DFT results

- Ba7Au4P (space group Cm): r2SCAN bulk modulus B 23 GPa
- Cu2AlBS4 (space group No. 82): r2SCAN bulk modulus B 103 GPa
- Mg3Fe4V6O24 (space group P-1): r2SCAN bulk modulus B 96 GPa
- CeZr11O24 (space group No. 1): r2SCAN bulk modulus B 186 GPa
- La2SiAs (space group No. 63): r2SCAN+rVV10 bulk modulus B 69 GPa
- TaRe (space group Cmmm): r2SCAN bulk modulus B 293 GPa
- In3AsO7 (space group P21/m): r2SCAN bulk modulus B 188 GPa
- BaGeN2 (space group No. 64), ISPIN = 1: r2SCAN+rVV10 bulk modulus B 104 GPa
- In3S4 (space group No. 217): r2SCAN bulk modulus B 54 GPa
- La4Pt3Te (space group No. 63): r2SCAN bulk modulus B 73 GPa
- Ho3SnSe2 (space group P-3m1): r2SCAN+rVV10 bulk modulus B 72 GPa
- beta-LuBO3: r2SCAN bulk modulus B 161 GPa
- Cd31TiSe32 (space group No. 221): r2SCAN bulk modulus B 69 GPa
- TiAu2 (space group No. 139), ISPIN = 1: r2SCAN bulk modulus B 170 GPa
- Cu4TiTe4 (space group No. 215): r2SCAN bulk modulus B 61 GPa
- Cs12Au6Sn (space group Im-3): r2SCAN bulk modulus B 6 GPa
- AcIr3Ga2 (space group No. 191): r2SCAN bulk modulus B 175 GPa
- Ba2ZnTeO6 (space group No. 12): r2SCAN bulk modulus B 116 GPa; vs measured: Ba2ZnTeO6 (12-layer polytype, R-3m): bulk modulus = 108 GPa (powder, synchrotron X-ray diffraction in a diamond anvil cell with neon)
- Ba2Rh2In (space group No. 15): r2SCAN+rVV10 bulk modulus B 57 GPa
- MnSn2O6 (space group Pbcn): r2SCAN+U+rVV10 bulk modulus B 213 GPa
- La2Pd4GaGe3 (space group P-4m2): r2SCAN bulk modulus B 116 GPa
- Ti3ON (space group R3c): LDA bulk modulus B 249 GPa
- Ta2Mn3Si (space group No. 194): r2SCAN bulk modulus B 202 GPa
- KPt2In2 (space group No. 139): r2SCAN+rVV10 bulk modulus B 82 GPa